Calculated properties

* In6GaAs7 [Cm], Al substituting for In (site 6 of 6), 1 in 18: HSE03 calculated widest gap near the Fermi level 0.250 eV, calculated gap between filled and empty levels 0.250 eV
* wolframite NiWO₄, point defect Ti_W, 1 in 4: hybrid DFT (HSE06) (remark: not the ground state; doubtful) calculated widest gap near the Fermi level 1.460 eV; vs observed: undoped NiWO4 (monoclinic wolframite, P2/c): band gap 3.0 eV (powder, 300 K, optical absorption)
* BeCd₃Se₄ [P4̄3m]: vdW-DF3-opt1 calculated widest gap near the Fermi level 1.038 eV, calculated gap between filled and empty levels 1.038 eV
* MnCN₂ [R3̄m], point defect O_N, 1 in 16: DFT (r2SCAN) calculated widest gap near the Fermi level 1.780 eV, calculated gap between filled and empty levels 0.000 eV; vs observed: undoped MnCN2 (R-3m): band gap 3.4 eV (powder, 295 K, N K-edge X-ray emission and absorption)
* 3R-LaCuO₂, point defect Se_O, 1 in 16: r2SCAN+D4 calculated widest gap near the Fermi level 2.482 eV, calculated gap between filled and empty levels 2.482 eV
* BaZnCO3F2 [P63/m], B substituting for C, 16.7% B: hybrid DFT (HSE06) calculated widest gap near the Fermi level 5.472 eV, calculated gap between filled and empty levels 1.484 eV, net spin moment of the cell 1 μB, largest spin moment on one atom 0.232 μB
* Mg3Cd3SSe5 [Cm]: GW (G₀W₀@r2SCAN) calculated widest gap near the Fermi level 2.680 eV, calculated gap between filled and empty levels 2.680 eV
* Ca₂BiSbO₆ [R3], point defect Sn_Bi, 1 in 4: DD-PBE0 calculated widest gap near the Fermi level 1.572 eV, calculated gap between filled and empty levels 1.449 eV, net spin moment of the cell 1 μB, largest spin moment on one atom 0.203 μB
* cubic NaO₃Cl: AM05 calculated widest gap near the Fermi level 5.739 eV, calculated gap between filled and empty levels 5.739 eV
* Rb₂ZnGeSe₄ [I4̄2m], point defect Li_Zn, 1 in 4: hybrid DFT (HSE06) calculated widest gap near the Fermi level 2.792 eV, calculated gap between filled and empty levels 0.000 eV
* Mo2SeTe3 [P1]: rVV10 calculated widest gap near the Fermi level 0.660 eV, calculated gap between filled and empty levels 0.660 eV
* Hg₄Zn₃Se₂Te₅ [Cm], point defect Li_Hg (site 3 of 4), 1 in 12: hybrid DFT (HSE06) calculated widest gap near the Fermi level 0.339 eV, calculated gap between filled and empty levels 0.000 eV
* YAG (Y₃Al₅O₁₂), point defect Hf_Y, 1 in 12: TM calculated widest gap near the Fermi level 4.099 eV, calculated gap between filled and empty levels 0.135 eV; vs observed: undoped Y3Al5O12 (garnet, Ia-3d): optical gap 6.2 eV (approximate, ultraviolet absorption)
* Mg2Cd3Te5 [Cm], Mn substituting for Cd (site 1 of 3), 1 in 9: r2SCAN50 calculated widest gap near the Fermi level 4.535 eV, calculated gap between filled and empty levels 4.535 eV, net spin moment of the cell 5 μB, largest spin moment on one atom 4.625 μB; vs observed: Cd0.6Mg0.4Te (alloy, F-43m): band gap 2.35 eV (film, 5 K)
* SiO₂ [C2/c], point defect Ir_Si (site 2 of 2), 1 in 18: DFT-LDA (remark: doubtful) calculated widest gap near the Fermi level 2.039 eV; vs observed: undoped SiO2 (hexagonal, P3121): band gap 8.9 eV (direct)
* BaPbZr₂O₆ [Cm], point defect S_O (site 4 of 4), 1 in 18: r2SCANh calculated widest gap near the Fermi level 4.386 eV, calculated gap between filled and empty levels 4.386 eV